{"compound": "orthorhombic CdCr2SeS3", "space_group": "Imm2", "method": "HSE06 hybrid DFT", "calculated smallest direct gap [eV]": 1.90}
{"compound": "CdTe", "space_group": "Pnma", "method": "r2SCAN+rVV10", "density-of-states mass of conduction electrons [mₑ]": 0.46, "effective conduction band density of states (300 K) [cm⁻³]": 7.8e+18, "energy difference between the first and second conduction bands [eV]": 0.46, "hole effective mass [mₑ]": 0.42, "mdh* [mₑ]": 0.61, "Nv at 300 K [cm⁻³]": 1.2e+19, "experimental value": "CdTe (zincblende, F-43m): hole mass = 0.66 m_e (77 K)"}
{"compound": "tetragonal HfTi2V", "space_group": "P4/mmm", "method": "r2SCAN meta-GGA", "ħω_p [eV]": 3.59, "√⟨v_F²⟩ [×10⁵ m/s]": 2.97, "ρ·λ [×10⁻¹⁶ Ω m²]": 12.1, "minimum plasma frequency [eV]": 3.26, "highest plasma frequency ωp in any direction [eV]": 3.74, "resistivity × MFP along the best axis [×10⁻¹⁶ Ω m²]": 10.9}
{"compound": "monoclinic K2HfSe3", "space_group": "C2/m", "method": "r2SCAN+rVV10", "conduction-band effective mass along the bc-plane normal [mₑ]": 0.96, "electron m* (∥ c) [mₑ]": 1.6, "electron m* (∥ b) [mₑ]": 1.8}
{"compound": "rhombohedral Mg2InNpO6", "space_group": "R3", "method": "HSE06 hybrid DFT", "calculated smallest direct gap [eV]": 3.11}
{"compound": "AlGeS", "space_group": "R-3m", "method": "r2SCAN+rVV10", "abs(CQ) for Ge [MHz]": 9.13, "highest-frequency Ge NQR line [MHz]": 1.52, "principal EFG component Vzz at the S site [×10²¹ V/m²]": -8.23, "asymmetry parameter of the electric field gradient at S": 0.00, "abs(CQ) for S [MHz]": 13.8, "highest-frequency S NQR line [MHz]": 6.91}
{"compound": "orthorhombic CsNiAcF6", "space_group": "Imma", "method": "r2SCAN+U", "total magnetic moment per atom [μB per atom]": 0.00}
{"compound": "cubic NiO", "space_group": "Fm-3m", "method": "GW (G0W0 from r2SCAN)", "calculated smallest direct gap [eV]": 4.00, "calculated band gap with SOC [eV]": 3.65, "VBM quasiparticle weight Z": 0.65, "Z(CBM)": 0.79, "experimental value": "band gap = 3.7 eV (rock salt); NiO (R-3m): band gap = 4.0 eV (powder, O K-edge x-ray emission and absorption)"}
{"compound": "monoclinic Tc2P3", "space_group": "C2/m", "method": "r2SCAN meta-GGA", "reflectance at 450 nm [%]": 43, "reflectance at 550 nm [%]": 44, "reflectance at 633 nm [%]": 42, "reflectance at 650 nm [%]": 42}
{"compound": "tetragonal Y2ZrPt9", "space_group": "P4/mmm", "method": "r2SCAN meta-GGA", "formation energy from the elements [eV per atom]": -1.09}
{"compound": "orthorhombic Ta4Ga2C", "space_group": "Pbam", "method": "r2SCAN meta-GGA", "volume per atom [A^3/atom]": 15.7}
{"compound": "cubic Sr2RhPtZn6", "space_group": "Fm-3m", "method": "r2SCAN meta-GGA", "reflectance at 450 nm [%]": 41, "reflectance at 550 nm [%]": 33, "reflectance at 633 nm [%]": 34, "reflectance at 650 nm [%]": 34}
{"compound": "monoclinic Hg3GeTe2F6", "space_group": "C2/m", "method": "r2SCAN+rVV10", "nearest-neighbour Ge–F distance [Å]": 1.81, "nearest-neighbour Hg–Te distance [Å]": 2.65}
{"compound": "Na2MoS4", "space_group": "P21/m", "method": "r2SCAN+rVV10", "Bader volume averaged over Na sites [Å3]": 9.7, "Bader volume averaged over Mo sites [Å3]": 14.2, "Bader volume averaged over S sites [Å3]": 33.1}
{"compound": "orthorhombic IrAg2Zn8", "space_group": "Immm", "method": "r2SCAN meta-GGA", "incompressibility [GPa]": 111}
{"compound": "B19 TiPd", "method": "r2SCAN meta-GGA", "titanium 3d occupation number per atom": 2.8, "normalized first moment of the occupied Ti 3d projected density of states about EF [eV]": -1.77, "palladium 4d occupation number per atom": 9.2, "normalized first moment of the occupied Pd 4d projected density of states about EF [eV]": -3.81}
{"compound": "hexagonal ZrTa2AlC2", "space_group": "P63/mmc", "method": "r2SCAN meta-GGA", "principal EFG component Vzz at the C site [×10²¹ V/m²]": 0.24, "asymmetry parameter of the electric field gradient at C": 0.00}
{"compound": "BaAg2InSn", "space_group": "Imm2", "method": "r2SCAN meta-GGA", "average interband ε₂ between 800 and 2500 nm": 22}
{"compound": "hexagonal Fe3(BO3)F3", "space_group": "P63/m", "method": "r2SCAN+U shifted to the HSE06 gap", "ordinary-ray index of refraction at a wavelength of 589 nm": 1.71, "n (E ∥ c, λ = 589 nm)": 1.67}
{"compound": "tetragonal Ti3Fe2", "space_group": "P4/mmm", "system": "Mössbauer signal from 57Fe nuclei", "method": "r2SCAN meta-GGA", "average isomer shift relative to α-Fe [mm/s]": -0.28}
{"compound": "monoclinic ZnSiP", "space_group": "Cm", "method": "r2SCAN+rVV10", "D(EF) [per eV per atom]": 0.030}
{"compound": "triclinic Li2Pd(SO4)2", "space_group": "P-1", "method": "r2SCAN + SOC", "valence-band spin splitting [meV]": 0.00, "linear-in-k valence-band spin-splitting parameter [eV Å]": 0.00, "spin splitting of the conduction band [meV]": 0.00, "conduction-band spin-splitting constant α [eV Å]": 0.00}
{"compound": "orthorhombic Y2Co2Ag", "space_group": "Cmmm", "method": "r2SCAN meta-GGA", "yttrium 4d occupation number per atom": 2.2, "normalized first moment of the occupied Y 4d projected density of states about EF [eV]": -2.08, "cobalt 3d occupation number per atom": 7.9, "normalized first moment of the occupied Co 3d projected density of states about EF [eV]": -2.27, "silver 4d occupation number per atom": 9.8, "normalized first moment of the occupied Ag 4d projected density of states about EF [eV]": -5.07}
{"compound": "triclinic Ca8Fe5Al3O20", "space_group": "P1", "method": "r2SCAN+U", "formation energy from the elements [eV per atom]": -2.79}